Task: estimate the HSE result for cesium tin oxide (Cs₂SnO₂) (P-1, No. 2).
Answer: calculated least direct gap 2.30 eV

Q: What does HSE give for bismuth thiophosphate (BiPS₄) (Ibca, No. 73)?
A: The calculated least direct gap is 2.29 eV.

Task: estimate the HSE result for Cu₃AsSe₃S (Cm, No. 8).
Answer: calculated least direct gap 0.56 eV, density 5.33 g/cm³ and energy above competing phases 4 meV/atom

Task: estimate the HSE result for zinc blende beryllium polonide.
Answer: calculated least direct gap 2.53 eV, calculated band gap with spin-orbit coupling 1.37 eV, density 7.25 g/cm³ and energy above competing phases -152 meV/atom
Experimentally, BePo (F-43m) has a density of 7.3 g/cm³ (sphalerite).

Task: estimate the r2SCAN+rVV10 result for strontium niobium oxide (Sr₁₄Nb₆O₂₉) (P1, No. 1).
Answer: calculated least direct gap 3.83 eV

Q: What does HSE give for orthorhombic MgSiN2 (Pna21)?
A: The calculated least direct gap is 6.00 eV and the density is 3.16 g/cm³.
As measured, MgSiN2 (Pna21) has a density of 3.12 g/cm³ (X-ray density, X-ray powder diffraction). As measured, MgSiN2 (Pna21) has a smallest direct gap of 6.35 eV (film, optical transmittance).

Task: estimate the r2SCANh result for γ-Ba₄Ta₂O₉ (P6₃/m, No. 176).
Answer: calculated least direct gap 5.43 eV, density 6.62 g/cm³ and energy above competing phases -16 meV/atom

Task: estimate the HSE result for magnesium mercury fluoride (Mg₂HgF₆) (P4₂/mnm, No. 136).
Answer: calculated least direct gap 5.27 eV

Task: estimate the HSE result for rubidium magnesium phosphide (RbMg₄P₃) (P4/mmm, No. 123).
Answer: calculated least direct gap 2.16 eV

Q: What does HSE give for calcium dysprosium scandium selenide (CaDyScSe₄) (P2/m, No. 10) (remark: 4f levels left out)?
A: The calculated least direct gap is 1.87 eV.

Q: What does HSE give for barium hafnium oxide (Ba₂Hf₇O₁₆) (R-3, No. 148)?
A: The calculated least direct gap is 5.94 eV, the density is 9.15 g/cm³ and the energy above competing phases is 38 meV/atom.

Q: What does HSE give for AlSiCN (Pca2₁, No. 29)?
A: The calculated least direct gap is 4.33 eV, the density is 3.25 g/cm³ and the energy above competing phases is 56 meV/atom.

Q: What does HSE give for KAgHfTe3 (P21/m)?
A: The calculated least direct gap is 0.79 eV.

Task: estimate the HSE06+D3 result for cubic magnesium nitride.
Answer: calculated least direct gap 3.00 eV, density 2.86 g/cm³ and energy above competing phases -399 meV/atom
When it is measured, the band gap is 2.8 eV (anti-bixbyite) and the density is 2.71 g/cm³ (specific gravity).

Q: What does HSE give for irarsite (IrAsS) (P2₁3, No. 198)?
A: The calculated least direct gap is 2.91 eV.

Task: estimate the r2SCANh result for tantalum pentoxide (Ta₂O₅) (C2, No. 5).
Answer: calculated least direct gap 4.23 eV, calculated band gap with spin-orbit coupling 3.69 eV, density 9.42 g/cm³ and energy above competing phases 423 meV/atom
In experiments on Ta2O5 (Amm2), the band gap is 4.0 eV (powder, diffuse reflectance). In experiments on Ta2O5 (phase not stated), the band gap is 4.2 eV (300 K) and the density is 8.2 g/cm³ (printed as specific gravity).

Q: What does HSE give for barium nickel tungstate (Ba₂NiWO₆) (Fm-3m, No. 225)?
A: The calculated least direct gap is 4.62 eV.
Measurements on it find a band gap of 3.2 eV (powder, UV-visible diffuse reflectance).

Task: estimate the HSE result for Sb₂As₃Se₉ (P2₁/c, No. 14).
Answer: calculated least direct gap 1.75 eV

Task: estimate the HSE result for lithium metasilicate (Li₂SiO₃) (Cmc2₁, No. 36).
Answer: calculated least direct gap 7.56 eV

Q: What does HSE give for AuSbF₆ (R-3, No. 148)?
A: The calculated least direct gap is 2.42 eV.

Q: What does HSE give for yttrium gallium garnet (Y₃Ga₅O₁₂) (Ia-3d, No. 230)?
A: The calculated least direct gap is 5.35 eV.
Experimentally, it has an optical gap of 5.5 eV (295 K, absorption onset).

Q: What does HSE give for SrY₂Si₃O₁₀ (P-1, No. 2)?
A: The calculated least direct gap is 6.98 eV.

Task: estimate the HSE result for 4H-silicon carbide.
Answer: calculated least direct gap 4.38 eV, density 3.24 g/cm³ and energy above competing phases -276 meV/atom
In experiments on it, the density is 3.21 g/cm³ (4-layer polytype, ceramic, sintered, mixed 4H/6H, powder with 0.6 wt% O). In experiments on SiC (3C, F-43m), the smallest direct gap is 6.0 eV (298 K).

Task: estimate the HSEsol result for Ga₂GeTe (I-42d, No. 122).
Answer: calculated least direct gap 1.10 eV, density 5.44 g/cm³ and energy above competing phases -15 meV/atom